According to PET-MAD-S 1.6 (machine-learned potential), BiTaO4 [I41/a] has an atomic volume of 13 Å³/atom. In the lab, BiTaO4 (Pnna) shows a volume of 13.72 Å³/atom (diffraction).
At the BEEF-vdW level, molybdenum nitride (Mo$_{3}$N) [P6$_{3}$22] shows an atomic volume of 13 Å³/atom.
According to r2SCAN+D3(BJ), Ga$_{2}$MgGeN$_{4}$ [Pmm2] has an electron effective mass m* of 0.20 m0.
According to r2SCAN+D3(BJ), Sb3AsO4F4 [P1] has a calculated direct band gap of 4.092 eV.
At the r2SCAN level, cesium potassium sulfide (CsKS$_{2}$) [Imm2] (remark: without LO-TO splitting) shows a highest phonon wavenumber at q = 0 (without LO–TO splitting) of 481 cm⁻¹.
According to PBEsol, cesium gold silver arsenide (Cs$_{4}$AuAgAs$_{2}$) [C2/m] has an electron effective mass m* of 0.36 m0.
At the rev-vdW-DF2 level, calcium magnesium vanadium iodide (CaMgVI$_{6}$) [P312] shows an E$_{f}$ of -1.4 eV per atom.
At the r2SCAN+D3(BJ) level, ZnTiF6 [Fm-3m] shows a static dielectric constant of 8.
According to PET-OMat-S (machine-learned potential), TiAg$_{4}$Te$_{3}$S [Cm] has a B$_{0}$ of 35 GPa.
At the PBEsol level, intermetallic TiMoWAl [P4mm] shows an elastic Debye temperature θ$_{D}$ of 423.2 K.
According to PET-MAD-S 1.6+D3(BJ) (machine-learned potential), Cu$_{2}$BaGeSe$_{4}$ [I222] (-1.5% biaxial strain parallel to (001)) has an atomic volume of 25 Å³/atom.
At the HISS level, yttrium zinc silicide (YZnSi) [I4$_{1}$md] shows a calculated energy band gap of 0.0 eV.